| compound | symmetry | method | result | experimental value |
|---|---|---|---|---|
| monoclinic NaTaSiO5 | C2/c, no. 15 | the Bethe-Salpeter equation (on r2SCAN's bands) | binding energy of the lowest singlet exciton by the Bethe-Salpeter equation 1.140 eV; height of the first bright exciton above the lowest singlet 126 meV; separation of the lowest singlet from the first that isn't dark 126 meV; total oscillator strength of the first bright exciton 1.39 per nm³; best-polarised oscillator strength of the first bright exciton 4.2 per nm³; height of the lowest singlet exciton above the lowest triplet 267.8 meV | - |
| antimonselite (Sb2Se3) | - | r2SCAN+rVV10 | volume 28 Å³/atom | volume 27.09 Å³/atom (diffraction) |
| triclinic TlAsS2 | P-1, no. 2 | DFT (r2SCAN) | density 5.16 g/cm³; cohesive energy 3.02 eV/atom | TlAsS2 (phase not stated): density 5.53 g/cm³ |
| orthorhombic TiTa4B10 | Cmmm, no. 65 | DFT (r2SCAN) | volume 9 Å³/atom | - |